Simulation summary

1. Bi4Cu2Ba [Cmmm, No. 65], +1.6% biaxial strain parallel to (010), zero out-of-plane strain: rev-vdW-DF2 density of states N(E) averaged over approximately E_F ± 0.2 eV 0.532 states/eV per atom, total energy per atom referenced to zero strain 4.535 meV/atom, mean in-plane stress σ_∥ (positive = tensile) 1.684 GPa
2. InFe4Ti [F-43m, No. 216], +0.8% (111) biaxial strain: OFR2 (remark: doubtful) net spin moment 1.1 μB/atom
3. Bi8PdZnRh2 [Fmmm, No. 69]: BEEF-vdW calculated bandgap energy 0.0 eV
4. InSiO3 [P-31m, No. 162], ε = -3% along [1-100], all other strain components zero: DFT-HSE06 calculated bandgap energy 3.6 eV
5. KS3 [C2, No. 5]: DFT-r2SCAN effective mass of electrons 1.19 m0
6. Bi2CN2O2 [P-3m1], +2.4% biaxial strain in the (10-10) plane: DFT-HSE06 calculated minimum direct energy gap 3.183 eV, total energy per atom referenced to zero strain 8.184 meV/atom, mean in-plane stress σ_∥ (positive = tensile) 3.633 GPa
7. Zn2MgO3 [P-3m1, No. 164], +1.6% biaxial strain parallel to (0001), zero out-of-plane strain: HLE16 calculated bandgap energy 3.0 eV; vs measured: Zn2MgO3 (alloy, P63mc): band gap = 3.99 eV (film, optical transmission)
8. K2BaIrO4 [I-4m2], +2% biaxial strain in the (001) plane: DFT-HSE06 calculated bandgap energy 2.4 eV
9. Ga2Ag2La [I4/mmm, No. 139]: DFT-r2SCAN formation energy per atom -0.5 eV/atom
10. Pt2Zr2S7Se [Cm, No. 8], at 4 GPa: MS0 calculated bandgap energy 0.9 eV
11. Ge2Te5 [C2/m]: BLYP (remark: doubtful: it includes the strain energy of another functional's geometry) formation energy per atom 0.0 eV/atom
12. W3NbSSe7 [Cm, No. 8]: DFT (LDA) density of states N(E) averaged over approximately E_F ± 0.4 eV 0.280 states/eV per atom